Computed values

According to PBEsol, VWO5 (space group I4mm) has a ρ of 4.526 g/cm³, an average nearest-neighbor distance of 1.813 angstrom, a unit-cell parameter a of 5.088 angstrom, a lattice parameter c of 8.923 angstrom and an average distance from the V site to its 5 nearest neighbors of 1.817 angstrom.

According to PBEsol, ZnSiO3 (space group Ibam) (-1% biaxial strain in the (100) plane) has a unit-cell parameter a of 9.354 angstrom, a b-axis lattice constant of 10.81 angstrom, a lattice parameter c of 5.441 angstrom, a ρ of 3.416 g/cm³, an average nearest-neighbor distance of 1.690 angstrom and a distance from silicon to the closest atom in its first coordination shell of 1.628 angstrom. Experimentally, unstrained ZnSiO3 (ilmenite, R-3) has a density of 5.253 g/cm³ (X-ray density, powder X-ray diffraction).

According to PET-OMat-S (machine-learned potential), hexagonal Mn2SeTe (space group P-6m2) has a bulk modulus K of 31 GPa.

According to r2SCAN, orthorhombic KTiHf2O6 (space group Amm2) (remark: doubtful) has an electron effective mass of 6.40 mₑ.

At the PET-OMAD-S (machine-learned potential) level, monoclinic Cs3BrI2 (space group C2/m) shows a mean atomic volume of 43.2 A^3/atom.

According to PBEsol, tetragonal FePb2 (space group P4_2/mnm) has a minimum optical phonon frequency ω_min at the Γ point (imaginary modes negative) of 21.55 1/cm.

At the PET-OMat-S (machine-learned potential) level, NiCu4Al2 (space group R3m) (+1.5% biaxial strain in the (0001) plane) shows an elastic strain energy of 3.896 meV atom⁻¹ and a mean in-plane normal stress in the tension-positive convention of 3.244 GPa.

At the GFN1-xTB (tight binding) level, hexagonal SiGe (space group P6_3/mmc) shows a bulk modulus K of 76 GPa.

At the LDA level, SmTe (space group P63/mmc) (started as wurtzite) shows a net magnetization of 2.99 μB/atom.

According to vdW-DF-cx, rhombohedral InSbI6 (space group R3) has an electron effective mass of 0.88 mₑ.

According to PBEsol, hexagonal LuRe6Sn6 (space group P6/mmm) (under biaxial strain of -2.4% in the (0001) plane) has a strain perpendicular to the (0001) plane of 1.907 %.

At the MACE-MPA-0 (machine-learned potential) level, trigonal KAuO2 (space group P-3m1) shows a mean atomic volume of 15.7 A^3/atom. When KAuO2 (Pmmm) is measured, the volume is 15.75 Å³/atom (diffraction).

According to r2SCAN, monoclinic HfVO4 (space group Pc) (under biaxial strain of -2% in the (001) plane) has a maximum spin magnetic moment on a single atom of 1.003 μ_B, an elastic strain energy of 11.05 meV atom⁻¹ and a mean in-plane normal stress in the tension-positive convention of -8.210 GPa.

At the MACE-MPA-0 (machine-learned potential) level, MgZnO2 (space group Pmn21) shows a formation energy of -2.17 eV per atom.

According to HSE06, tetragonal La2ScAlO6 (space group P4/mmm) (pressure: 6 GPa) has a computed lowest direct bandgap of 4.371 eV.

At the B3LYP level, monoclinic Ge2HfN4 (space group Cc) (under biaxial strain of +0.5% in the (100) plane) shows a computed band gap E_g of 3.04 eV.

At the PBE level, trigonal Mg2CdZn3O6 (space group P3m1) (under biaxial strain of +2% in the (0001) plane) shows a mean atomic volume of 13.3 A^3/atom.

At the PET-OMat-S (machine-learned potential) level, trigonal AuCdSn2 (space group P-3m1) shows a mean atomic volume of 26.6 A^3/atom.

According to vdW-DF2, alpha-Mg has a mean atomic volume of 22.8 A^3/atom. Experimentally, it has a volume of 23.24 Å³/atom (diffraction).

According to MEAM (force field), hexagonal NiPt (space group P-6m2) (+3.6% [0001] uniaxial strain, lateral dimensions fixed) has an elastic strain energy of 15.41 meV atom⁻¹ and a uniaxial stress (tension positive) of 9.861 GPa.

At the MACE-MPA-0 (machine-learned potential) level, rhombohedral MnFe2Si (space group R-3m) (under biaxial strain of +0.75% in the (11-20) plane) shows an elastic strain energy of 1.493 meV atom⁻¹ and a mean in-plane normal stress in the tension-positive convention of 2.895 GPa.

At the PBEsol level, Mg5Zn2O7 (space group I4/mmm) (-2.4% uniaxial strain along [001]) shows a computed band gap E_g of 2.57 eV.

At the mBJ level, monoclinic ScGa3O6 (space group Cm) (under biaxial strain of +1% in the (001) plane) shows an electron effective mass of 0.41 mₑ.

According to PBEsol, monoclinic Zr8C3N5 (space group Cm) has a unit-cell parameter a of 10.79 angstrom, a b-axis lattice constant of 3.251 angstrom, a lattice parameter c of 11.26 angstrom, a ρ of 7.137 g/cm³, an average nearest-neighbor distance of 2.283 angstrom and a cell angle beta (conventional cell) of 100.0 deg.